BaTa4O6 in P4/mmm was studied in r2SCAN, where its density of states within about 0.4 eV of the Fermi energy equals 0.182 states/eV per atom, its Voigt–Reuss–Hill shear modulus equals 135.3 GPa, its Young's modulus (Voigt–Reuss–Hill average) equals 336.9 GPa, its second-order elastic constant C11 equals 494.8 GPa, its second-order elastic constant C12 equals 107.5 GPa and its second-order elastic constant C13 equals 115.6 GPa.
Ti2TaNbNi2Al10 in I4/mmm was studied in PBEsol+SOC, where its density of states within about 0.4 eV of the Fermi energy equals 0.780 states/eV per atom, its highest spin moment of any atom equals 0.343 μB and its largest single-atom μ_orb (magnitude) equals 0.010 μB.
Within mBEEF, WHfS2Te2 in P-3m1 (at 4.5 GPa) is found to have a density of states within about 0.4 eV of the Fermi energy of 0.419 states/eV per atom.
Zr4Ta2SiC4 in C2/m (at 8 GPa) was studied in PBEsol, where its density of states within about 0.4 eV of the Fermi energy equals 0.328 states/eV per atom.
Within PBEsol, Ti2MoRh in Fm-3m is found to have a density of states within about 0.4 eV of the Fermi energy of 0.794 states/eV per atom.
Pt7Ge3Si in P-6m2 was studied in OFR2, where its density of states within about 0.4 eV of the Fermi energy equals 0.359 states/eV per atom.
TiMo2TaS8 in P-6m2 was studied in PBEsol, where its density of states within about 0.4 eV of the Fermi energy equals 0.305 states/eV per atom.
Within r2SCAN, TaW3Se8 in P-6m2 is found to have a density of states within about 0.4 eV of the Fermi energy of 0.205 states/eV per atom.
Within PBEsol, Mn2Li5Ga in Pbam (remark: doubtful: the cells may differ in a second way, such as a distortion that only some of them made, so their differences needn't come from the stated change) is found to have a density of states within about 0.4 eV of the Fermi energy of 0.615 states/eV per atom and a highest spin moment of any atom of 3.517 μB.
Within PBEsol, ZrNbPd12Sb2 in I4/mmm (uniaxial [100] strain of -0.8%) is found to have a density of states within about 0.4 eV of the Fermi energy of 0.497 states/eV per atom, an elastic strain energy of 0.404 meV/atom and a uniaxial stress (tension positive) of -1.014 GPa.
SnGeSi4 in P-3m1 was studied in r2SCAN, where its density of states within about 0.4 eV of the Fermi energy equals 0.095 states/eV per atom.
Experimentally, MgV2O4 (tetragonally distorted spinel, I-4m2) has an ordered moment of 0.47 μB (for V, neutron diffraction). Within BEEF-vdW, MgV2O4 in Cmcm (ferromagnetic configuration) is found to have a density of states within about 0.4 eV of the Fermi energy of 0.628 states/eV per atom, a degree of spin polarisation around E_F of 82.64 % and a highest spin moment of any atom of 1.599 μB.
Within PBEsol, Zr3RuZn2 in I4/mmm (I4/mmm-type order, 67% pairs of dissimilar atoms) is found to have a density of states within about 0.4 eV of the Fermi energy of 0.632 states/eV per atom, a Voigt–Reuss–Hill shear modulus of 40.41 GPa, a Young's modulus (Voigt–Reuss–Hill average) of 110.5 GPa, a maximum zone-centre vibrational frequency of the computational cell of 236.3 cm⁻¹, an E − E(P4/mmm ordering) of 50.07 meV/atom and a ν_VRH of 0.368.
Fe6Pt3PdNi2 in P4/mmm was studied in PBEsol, where its density of states within about 0.4 eV of the Fermi energy equals 0.808 states/eV per atom, its degree of spin polarisation around E_F equals -44.16 %, its Voigt–Reuss–Hill shear modulus equals 108.8 GPa, its Young's modulus (Voigt–Reuss–Hill average) equals 280.3 GPa, its second-order elastic constant C11 equals 426.0 GPa and its second-order elastic constant C12 equals 81.81 GPa.
Within LDA, Au5Ni4 in C2/m (ferromagnetic configuration) is found to have a density of states within about 0.4 eV of the Fermi energy of 1.453 states/eV per atom and a highest spin moment of any atom of 0.273 μB.
FeCoAl2 in P4/mmm (P4/mmm order with 33% unlike pairs) was studied in BEEF-vdW, where its density of states within about 0.4 eV of the Fermi energy equals 0.763 states/eV per atom, its degree of spin polarisation around E_F equals -42.05 % and its highest spin moment of any atom equals 0.562 μB.
TaPtGe in Pnma was studied in SCAN+rVV10, where its density of states within about 0.4 eV of the Fermi energy equals 0.491 states/eV per atom.
As measured, MnN (theta-MnN, tetragonally distorted NaCl type, I4/mmm) has an ordered moment of 3.3 μB (for Mn, 300 K, neutron powder diffraction). Within TM, manganese mononitride in I4/mmm is found to have a density of states within about 0.4 eV of the Fermi energy of 0.400 states/eV per atom and a highest spin moment of any atom of 3.208 μB.
Within optB86b-vdW, ReWS3Se in P3m1 is found to have a density of states within about 0.4 eV of the Fermi energy of 0.489 states/eV per atom, a degree of spin polarisation around E_F of 10.10 % and a highest spin moment of any atom of 0.325 μB.
Within PBEsol, Ta3TiMn8In4 in Pm-3m is found to have a density of states within about 0.4 eV of the Fermi energy of 0.858 states/eV per atom, a degree of spin polarisation around E_F of -67.30 % and a highest spin moment of any atom of 1.323 μB.
Within PBEsol, Sn6Ge5C in P3m1 is found to have a density of states within about 0.4 eV of the Fermi energy of 0.239 states/eV per atom.
IrRh5Al8 in P2/m (ε_biax = +1.5% in the (001) plane) was studied in optB88-vdW, where its density of states within about 0.4 eV of the Fermi energy equals 0.428 states/eV per atom.
AgAuCu4 in C2/m (-0.5% uniaxial strain along [010]) was studied in r2SCAN, where its density of states within about 0.4 eV of the Fermi energy equals 0.268 states/eV per atom, its elastic strain energy equals 0.075 meV/atom and its uniaxial stress (tension positive) equals -0.287 GPa.
Within PBEsol, SrAu2ZnSn in C2 is found to have a density of states within about 0.4 eV of the Fermi energy of 0.437 states/eV per atom and an E − E(I-4m2 ordering) of 6.715 meV/atom.